Q: What does rev-vdW-DF2 give for NaCl-type SrSe?
A: The isotropic shear modulus is 29.2 GPa, the isotropic Young's modulus is 71.8 GPa, the isotropic Poisson's ratio is 0.230, the elastic constant C11 is 106 GPa, the elastic constant C12 is 13.5 GPa and the elastic constant C13 is 13.5 GPa.

Q: What does revPBE give for BiTeCl [P6$_{3}$mc, No. 186] (remark: it relaxed far from the starting structure)?
A: The calculated least direct gap is 1.82 eV.
When BiTeCl (P63mc) is measured, the band gap is 0.7 eV (polar hexagonal layered, optical spectroscopy).